Calculated properties

Formula  Space group  experiment  Theory  Result
cubic Cl6 Cs2 Ga1 Tl1  Fm3̄m  -  r2SCAN meta-GGA  r2SCAN E_g w/o SOC 2.74 eV
monoclinic C₂H₆CoO₆  P2₁/c  volume = 9.44 Å³/atom (100 K, diffraction)  r2SCAN+U+rVV10  mean atomic volume 9 Å^3/atom
monoclinic La6 P2 Se3 Si1  C2/m  -  r2SCAN+rVV10  La 5d orbital occupancy per atom 2.0; La 4f orbital occupancy per atom 0.2; E_F-referenced center of mass of the occupied La 4f partial DOS -2.22 eV; Si 3p orbital occupancy per atom 3.0; E_F-referenced center of mass of the occupied Si 3p partial DOS -1.26 eV; P 3p orbital occupancy per atom 3.8
hexagonal Ag1 In1 Pd3 Sr1  P6̄m2  -  r2SCAN meta-GGA  distance between the nearest palladium and silver atoms 2.71 Å; distance between the nearest palladium and indium atoms 2.72 Å; distance between the nearest strontium and indium atoms 3.32 Å
La4RuCd  F-43m  -  r2SCAN meta-GGA  formation enthalpy -0.3 eV per atom
La2Ni3ZnSn4  P-4m2  -  r2SCAN meta-GGA  CIE L* 73; redness (a*) 0.00; color parameter b* 2; metric chroma C*_ab 2
KNa2PbF8  P2/m  -  r2SCAN meta-GGA  V_zz(K) -2.07 ×10²¹ V/m²; η of the EFG at K 0.19; K quadrupolar coupling constant C_Q (absolute value) 3.01 MHz; max. NQR freq. (K) 1.52 MHz; V_zz(Na) 1.18 ×10²¹ V/m²; η of the EFG at Na 0.08
orthorhombic Al1 Au1 Tb1  Pnma  -  r2SCAN meta-GGA  bulk modulus 102 GPa